* As2 Mg2 Pd3 in C2/m, Pd_{Mg}⁰ defect, 28 atoms per supercell: DFT-r2SCAN density of states within about 0.4 eV of the Fermi level 0.374 states/eV per atom
* Ba2 H1 O6 Os1 in Cm, La_{Ba} defect, 1 out of 10: DFT-r2SCAN (remark: not the ground state) lattice constant a 7.959 Å, lattice constant b 9.020 Å, lattice constant c 5.448 Å, mean distance from the doped site to its 10 nearest neighbours 2.689 Å, change in volume per atom -1.214 %
* Hf2TiMoN2 in Amm2: PET-OMAD-S (machine-learned potential) (remark: without LO-TO splitting) highest zone-center phonon 614 cm⁻¹
* ordered Hf0.5Zr0.5Ir3 in P4/mmm: DFT-HSE06 density of states within about 0.4 eV of the Fermi level 0.507 states/eV per atom
* Hf2 In1 Pd3 in P-3m1: BEEF-vdW density of states within about 0.4 eV of the Fermi level 0.652 states/eV per atom
* Ag1 Ca2 in I4/mmm, Au_{Ag} defect, 1 out of 9: PET-OMat-S (machine-learned potential) substitution energy -1.06 eV
* Co2 Ni8 Pt1 in C2/m, (001)-oriented surface, 16.1 Å thick film: DFT-PBEsol density of states within about 0.2 eV of the Fermi level 1.226 states/eV per atom, spin polarisation near the Fermi level -73.20 %, largest spin moment on one atom 2.000 μB
* In1 Y2 Zn2 in P4/mbm: DFT-r2SCAN density of states within about 0.4 eV of the Fermi level 0.665 states/eV per atom
* ordered Ge2.5Si1.5C3 in Cm, Bi_{Ge} defect (site 4 of 5), 1 out of 15: SevenNet-l3i5 (machine-learned potential) substitution energy 1.80 eV
* Cd3Zn2SeTe4 in I-4m2, (100) surface, 6.6 Å film: BEEF-vdW (remark: doubtful: it includes the strain energy of another functional's geometry) surface energy 0.27 J/m²
* Cs3 P1 S3 in R3m, Va_{Cs}⁰ defect, 28 atoms per supercell: r2SCAN+rVV10 net spin moment of the cell 1 μB, largest spin moment on one atom 0.204 μB
* Sb1 Te2 Ti2 in R-3m: TM density of states within about 0.4 eV of the Fermi level 0.750 states/eV per atom
* ordered CdSn0.5Ge0.5PAs in C2: DFT-r2SCAN mean distance from Sn to its 4 nearest neighbours 2.572 Å, mean distance from Ge to its 4 nearest neighbours 2.393 Å
* ordered Sn0.2Ge0.8S0.2Se0.8 in R3m, Pb_{Sn} defect, 1 out of 4: DFT-PBEsol lattice constant a 3.944 Å, lattice constant c 49.86 Å, mean distance from the doped site to its 3 nearest neighbours 2.810 Å, change in volume per atom 0.417 %
* NiTi martensite, (001)-oriented surface, 18.6 Å thick film: DFT-r2SCAN work function 3.99 eV
* scheelite-type YVO4, Ag_{Y} defect, 1 out of 4: EV93 net spin moment of the cell 1.99 μB, largest spin moment on one atom 0.597 μB
* YOs3B2 in P6/mmm, neutral Y vacancy, 36-atom cell: DFT-PBEsol density of states within about 0.4 eV of the Fermi level 0.666 states/eV per atom
* Ba1 Cu1 O2 in P3_121, He_{i}⁰ defect, 36-atom simulation cell, with respect to the elemental phases: DFT-PBEsol formation energy 0.59 eV
* Ir8 V1 in I4/mmm: DFT-PBEsol formation energy -0.21 eV per atom
* Cu1 Pd2 Ta1 in P4/mmm, (110)-oriented surface, 10.0 Å thick film: DFT-HSE06 calculated band gap 0.00 eV
* Au3 Bi1 In4 Sn1 in P3m1, Pb_{In} defect (site 2 of 4), 1 out of 16: r2SCAN+SOC density of states within about 0.4 eV of the Fermi level 0.339 states/eV per atom
* Cd1 K6 Te4 in P6_3mc, Va_{Cd}⁰ defect, 44 atoms per supercell: DFT-PBEsol calculated widest gap near the Fermi level 1.532 eV, calculated gap between filled and empty levels 0.000 eV; vs measured: undoped Cd1 K6 Te4 (P63mc): band gap 2.51 eV (powder, optical)
* AcZnPO in P4/nmm: SevenNet-l3i5 (machine-learned potential) lowest optical phonon at the zone centre (negative if imaginary) 71.64 cm⁻¹
* Al2 Ba1 Mg1 Si1 in Imm2, Va_{Ba}⁰ defect, 25 atoms per supercell: DFT-r2SCAN density of states within about 0.4 eV of the Fermi level 0.272 states/eV per atom
* Fe3 Li1 O12 Sr4 in Im-3m, Va_{O}⁰ defect (next to 1 Fe), 40 atoms per supercell: DFT-PBEsol (remark: doubtful) net spin moment of the cell 20.01 μB
* Al5 Co1 Cu3 in I-4m2, (100)-oriented surface, 6.0 Å thick film: DFT-PBEsol work function 4.24 eV
* BaV2O6 in C2/m: HISS calculated smallest direct gap 5.226 eV
* Hf4TaNb3N4 in I4mm: SG4 formation energy -1.22 eV per atom
* Pd3 Sc2 Y1 in P4/mmm, (101)-oriented surface, 9.4 Å thick film: optB88-vdW density of states within about 0.2 eV of the Fermi level 0.692 states/eV per atom
* ordered In0.625Al0.375As in Cm, Va_{As}⁰ defect (site 3 of 8), 32 atoms per supercell: DFT-HSE06 calculated widest gap near the Fermi level 0.321 eV, calculated gap between filled and empty levels 0.000 eV
* Sr2Cu3AuSn4 in P1: DFT-r2SCAN formation energy -0.43 eV per atom
* KBiS2 in P-3m1, (10-10) surface, 10.5 Å film: DFT-PBEsol electron affinity 3.48 eV